Calculated properties

Calculations on Ru substituting for Ge in Ti5Ge3 (P63/mcm) (1 in 12) with PET-MAD-S 1.6 (machine-learned potential) yield a ΔE_sub of 1.61 eV.
Calculations on PtFeCr2Zr8 (C222) with DFT (PBEsol) yield a magnetic moment per atom of 0.09 μB per atom.
Calculations on La5Ga2 (C2/c) with DFT (PBEsol) yield an atomic volume of 28.9 Å3/atom.
With DFT-LDA, we obtain for neutral In on the Au site (InAu) in InCu2Au (I-4m2) (36-atom supercell, referenced to the pure elements) (remark: doubtful: it includes the strain energy of another functional's geometry) an E_f of 0.61 eV.
Calculations on Y-site Ta (TaY) in AlYO3 perovskite (1/8 substitution) with DFT-LDA yield a total spin magnetic moment of the cell of 2 μ_B and a max. atomic spin moment m_s of 1.326 μ_B.
With MACE-MPA-0 (machine-learned potential), we obtain for the Zr4N5(100) surface (I4/m) (d_slab = 14.4 Å) a surface energy per unit area of 1.59 J m⁻².
Calculations on P substituting for As (8-fold site) in Ca6As3O2 (Fmmm) (1 in 9) with r2SCAN meta-GGA yield a density of states N(E) averaged over approximately E_F ± 0.4 eV of 0.506 states/eV per atom.
Calculations on ordered In2.5Al0.5N2P (P3m1) with HSE06 hybrid DFT yield an elastic constant C33 of 212.6 GPa, an elastic constant C44 of 34.25 GPa, a Poisson's ratio (Voigt–Reuss–Hill average) of 0.338 and a Vickers hardness H_V from an empirical formula of 6.014 GPa.
Calculations on Ga2InP2Sb (Imm2) with r2SCAN+rVV10+SOC yield a calculated largest energy gap near the Fermi level of 0.401 eV and a calculated ε(lowest unoccupied) − ε(highest occupied) of 0.401 eV.
Calculations on ZnPdZrMg (F-43m) with DFT (PBEsol) yield an elastic constant C44 of 66.42 GPa, a Poisson's ratio (Voigt–Reuss–Hill average) of 0.326, a longitudinal sound speed in the polycrystalline material of 4.977 km s⁻¹, a polycrystalline shear wave velocity of 2.529 km s⁻¹ and a Θ_D (elastic) of 328.5 K.
With HISS, we obtain for a (100) film of Ni4Ir (thickness ≈ 8 Å, indexed as {310} in the underlying cubic cell) a magnetic moment per atom of 1.00 μB per atom.
With PBEsol+D3, we obtain for Zn4CdMgS6 (Cm) an effective mass of electrons of 0.18 m₀.
Calculations on neutral Pt on the Ir site (PtIr) in PtIr2Zr (P4/mmm) (32-atom host supercell) with r2SCAN meta-GGA yield a density of states N(E) averaged over approximately E_F ± 0.4 eV of 0.502 states/eV per atom.
Calculations on a neutral Cs vacancy defect (VCs) in NbNaCs2OF5 (I4mm) (30-atom host supercell) with DFT-LDA (remark: doubtful: the average over energy may be far from the value at the Fermi level itself, and can even change the other way) yield a density of states N(E) averaged over approximately E_F ± 0.4 eV of 0.296 states/eV per atom.
Calculations on NbTi3Ge5Si3 (P2) with r2SCAN+SOC yield a density of states N(E) averaged over approximately E_F ± 0.4 eV of 0.294 states/eV per atom.
With r2SCAN+rVV10, we obtain for Cd-site Cu (CuCd) in ordered Cd0.25Hg0.25Zn0.5S (Pm) (1/4 substitution) a total spin magnetic moment of the cell of 0.993 μ_B and a max. atomic spin moment m_s of 0.364 μ_B.
With HSE06 hybrid DFT, we obtain for Si-site Cd (CdSi) in CaF2-type CoSi2 (6.25% Cd doping) a density of states N(E) averaged over approximately E_F ± 0.4 eV of 0.310 states/eV per atom.
With PET-OMAD-S (machine-learned potential), we obtain for Ru4WTa5 (P4/mmm) (remark: doubtful: the cell is unstable against strain in DFT) a Voigt–Reuss–Hill shear modulus of 67.02 GPa, a Young's modulus E in the Hill approximation of 184.7 GPa, an elastic constant C11 of 303.1 GPa, an elastic constant C12 of 250.2 GPa, an elastic constant C13 of 204.3 GPa and an elastic constant C33 of 346.2 GPa.
With r2SCAN meta-GGA, we obtain for the (11-20) surface of Nb4AuAlC2 (P-6m2) (7.8 Å film) a surface energy per unit area of 2.55 J m⁻².
Calculations on a neutral Sc vacancy defect (VSc) (13-fold site) in Sc3Se (P1) (32-atom host supercell) with r2SCAN meta-GGA yield a mean outward relaxation of the nearest neighbours around the defect of 0.004 Å and a maximum atomic displacement in the host lattice of 0.159 Å.
Calculations on Si-site Sb (SbSi) in chalcopyrite MgSiAs2 (1/16 substitution) with LAK yield a calculated largest energy gap near the Fermi level of 1.510 eV and a calculated ε(lowest unoccupied) − ε(highest occupied) of 0.000 eV. When undoped MgSiAs2 (I-42d) is measured, the optical gap is 1.83 eV (at an unstated temperature).
Calculations on CoMoNb2 (P4/mmm) with r2SCAN meta-GGA yield a magnetic moment per atom of 0.34 μB per atom.
With r2SCAN meta-GGA, we obtain for the (10-10) surface of BaHfS3 (R-3c) (4.1 Å film) a surface energy per unit area of 0.44 J m⁻².
Calculations on S-site Sb (SbS) (site 5 of 5) in Sr2B2S5 (P1) (1/20 substitution) with HSE06 hybrid DFT yield a ΔE_sub of 3.50 eV.
With DFT (PBEsol), we obtain for the Pd2UGe2(100) surface (I4/mmm) (d_slab = 6.1 Å) (remark: not the ground state; doubtful: the result may have an error that comes from the set-up or the analysis) a max. atomic spin moment m_s of 2.463 μ_B.
With HSE06 hybrid DFT, we obtain for Si substituting for Ga (site 4 of 7) in Ga7AlN6As2 (P3m1) (1 in 21) a density of states N(E) averaged over approximately E_F ± 0.4 eV of 0.092 states/eV per atom.
Calculations on In-site Ag (AgIn) in In2Cu3PdZr2 (P-4m2) (1/8 substitution) with HSE06 hybrid DFT yield a density of states N(E) averaged over approximately E_F ± 0.4 eV of 0.250 states/eV per atom.
With rVV10, we obtain for a sheet of Sn2VS6 (R-3) (thickness of 2 layers) (remark: doubtful: the cells may differ in a second way, such as a distortion that only some of them made, so their differences needn't come from the stated change) an energy of cleavage of 0.26 J m⁻².
Calculations on NbWSi2C4 (P3m1) with AM05 yield a density of states N(E) averaged over approximately E_F ± 0.4 eV of 0.368 states/eV per atom.
Calculations on InRu4Sc5 (P4/mmm) with r2SCAN meta-GGA yield an atomic volume of 17.5 Å3/atom.
With PET-MAD-S 1.6 (machine-learned potential), we obtain for PdW4Ta5 (P4/mmm) (remark: without LO-TO splitting) a maximum zone-center phonon frequency (no LO-TO splitting) of 177 1/cm.
With DFT (PBEsol), we obtain for In-site Ag (AgIn) (6-fold site) in In5Sr (F-43m) (1/20 substitution) (remark: doubtful) a ΔE_sub of 0.01 eV.